Simulation summary

DFT-LDA predicts that NiSi (space group Pmmn, no. 59) ((010) plane strained biaxially by +3.6%, remaining dimensions unchanged) (remark: without LO-TO splitting) has a top optical phonon of 364 cm⁻¹. In the lab, NiSi (Pnma) shows a highest zone-centre phonon of 398 cm⁻¹ (film, Raman scattering at room temperature).
WC predicts that Pt2Ni2GeSi3 (space group Pm) (+0.75% uniaxial strain along [100]) has a theoretical band gap of 0.00 eV.
PW91 gives SZr (space group P4/nmm, no. 129) a density of states within about 0.2 eV of the Fermi level of 0.626 states/eV per atom and a mean Fermi velocity of 5.349 10⁵ m/s.
DFT-LDA predicts that CSi (space group P-6m2, no. 187) (remark: without LO-TO splitting) has a top optical phonon of 1025 cm⁻¹. In experiments on CSi (3C (zinc blende), F-43m), the highest zone-centre phonon is 797.5 cm⁻¹ (292 K, FTIR reflectance).